When Mn2KAs2O8 (R-3, rhombohedral) is calculated with DFT-r2SCAN, the magnetization M is 0.69 Bohr magnetons per atom.

When PdPtSi4 (R-3m, rhombohedral) (on the lattice of PtPdNi4) is calculated with RPBE, the density of states within about 0.2 eV of the Fermi energy is 0.370 states/eV per atom.

We ran DFT-PBE on a sheet of GeS (-1% biaxial strain in its plane) and found that its conduction band minimum below the vacuum level is 3.37 eV.

When TiSiTaC3 (C222_1, orthorhombic) is calculated with PW91 (remark: doubtful: it includes the strain energy of another functional's geometry), the energy relative to the Imm2 ordering is 20.11 meV per atom.

When Ta2TiZrSi2 (Amm2, orthorhombic) (at 9 GPa) is calculated with DFT (LDA), the density of states within about 0.2 eV of the Fermi energy is 0.834 states/eV per atom.

We ran DFT (LDA) on 1T-SnSe2 (P-3m1) and found that its V/N is 24.4 Å^3/atom. In experiments on SnSe2 (P-3m1), the volume is 25.74 Å³/atom (diffraction).

When Mo3SnS8 (P-6m2) is calculated with DFT (LDA), the density of states within about 0.4 eV of the Fermi energy is 0.085 states/eV per atom.

We ran WC on CoPt2Cu (I-4m2) (remark: doubtful: it includes the strain energy of another functional's geometry) and found that its formation energy is -0.02 eV/atom.

When MoNbSSe3 (P3m1, trigonal) (+0.5% biaxial strain in the (0001) plane) is calculated with DFT (LDA), the density of states within about 0.2 eV of the Fermi energy is 0.455 states/eV per atom.

When K2GeAs2 (Ibam) is calculated with PET-OMAD-S (machine-learned potential) (remark: without LO-TO splitting), the ω_max(Γ) is 264 1/cm.

When Sb2GaP2As (P3m1, trigonal) is calculated with r²SCAN+D3(BJ), the V/N is 28.7 Å^3/atom.

We ran rigid-ion Morse (force field) on alpha-quartz SiO2 (P3221) and found that its V/N is 12.7 Å^3/atom. Measurements on it find a volume of 12.58 Å³/atom (diffraction).